DFT results

Formula, Symmetry, Case, Functional, Remark, Result, measured
GeSb2Se2Te2, R3m, "neutral V_Sb (next to 6 Se), 28-atom cell", DFT (LDA), -, computed largest energy gap near the Fermi level 0.271 eV; computed E_LUMO − E_HOMO 0.000 eV, -
platinum telluride PtTe, R-3m, "neutral Pt_i, 28-atom cell, Te-rich", DFT-PBE, doubtful: it includes the strain energy of another functional's geometry, defect formation enthalpy ΔHf 1.51 eV, -
BiSbTe2, P3m1, "As_Sb (site 1 of 3), 1 in 9", PBE+D3(BJ), doubtful, energy of substitution 0.11 eV, -
stishovite (SiO2), P42/mnm, "(001) surface, 6.7 Å film", HSE06@PBE, -, electron affinity χ 3.86 eV, SiO2 (amorphous): electron affinity 0.9 eV (298 K)
magnesium platinum silicide Mg2PtSi, -, "(10-10) film, about 7 Å thick (on the ordered crystal's own axes), with Ag for the outermost Mg", DFT-PBEsol, -, DOS within ~0.2 eV of EF 0.475 states/eV per atom, -
MgCd3O4, Pm-3m, -, DFT-PBEsol, -, bulk modulus B0 148 GPa, -
ordered Ge0.25Si0.75, Cm, "P_Si (site 4 of 6), 8.33% P", DFT-PBE, -, computed E_LUMO − E_HOMO 0.000 eV, -
ordered PtSe1.5Te0.5, P3m1, "sheet, 3 layers", PBE+D3(BJ), -, DOS within ~0.2 eV of EF 0.275 states/eV per atom, -
barium silver nickel phosphide BaAgNiP2, I-4m2, "(100)-oriented surface, 4.1 Å film", DFT (LDA), -, DOS within ~0.2 eV of EF 0.696 states/eV per atom, -
ordered Al0.25In0.25Ga0.5Sb, Cm, -, DFT (r2SCAN), doubtful: it includes the strain energy of another functional's geometry, enthalpy of formation -0.21 eV/atom, -
ordered Ga0.25Al0.75P0.25As0.75, R3m, "(11-20)-oriented surface, 8.0 Å film", PET-MAD-S 1.6 (machine-learned potential), -, surface formation energy 0.82 J/m2, -
ordered InGa0.5Al0.5O3, Cm, -, AM05, doubtful: it includes the strain energy of another functional's geometry, energy relative to the composition-weighted average of Ga3AlO6 and In3AlO6 in their Cm forms 16.79 meV atom⁻¹, -
Pt2ZnAg, P4/mmm, "neutral Zn-on-Pt antisite, 32-atom cell", DFT-PBEsol, -, average outward relaxation of the first-neighbor shell around the defect -0.012 Å; max. displacement of host atoms 0.093 Å, -
GeSiO4, Pc, "(010) surface, 15.3 Å film", DFT-PBEsol, -, surface formation energy 1.74 J/m2, -
Ag9In2Sn, P-3m1, -, MACE-MPA-0 (machine-learned potential), -, C44 15.40 GPa; polycrystalline Poisson's ratio ν (Hill average) 0.381, -
rutile GeO2, P42/mnm, -, DFT (r2SCAN), -, mean atomic volume 9.3 A^3/atom, volume 9.20 Å³/atom (diffraction)
ordered Mg0.75Zn0.25Sn0.5Si0.5O3, R3, -, DFT-PBEsol, -, mean atomic volume 10.1 A^3/atom, -
Si5Ge3, P-43m, "N substituting for Si (next to 3 Ge and 1 Si), 1 in 20", DFT (LDA), doubtful, energy of substitution 1.27 eV, -
Cd3Hg3SSe5, P3m1, "Te_Se (site 3 of 5), 1 in 15", DFT (r2SCAN), -, energy of substitution 0.49 eV, -
intermetallic Ag2In5, C2/m, "(100)-oriented surface, 10.0 Å film", DFT (LDA), "doubtful: the cells may differ in a second way, such as a distortion that only some of them made, so their differences needn't come from the stated change", vacuum work function 4.12 eV, -
Ga, -, "(0001) film, about 12 Å thick", r2SCAN+D4, -, vacuum work function 4.59 eV, -
ordered In0.5Ga0.5Al2ScO6, P-1, -, DFT-PBE, -, mean atomic volume 10.8 A^3/atom, -
Ga2NP, P3m1, "C_N, 1 in 9", DFT-PBEsol, doubtful: it includes the strain energy of another functional's geometry, energy of substitution 1.78 eV, -
CuBiSCl2, Cmcm, "(100) surface, 6.0 Å film", PBEsol+D3, -, ionization energy 5.88 eV, -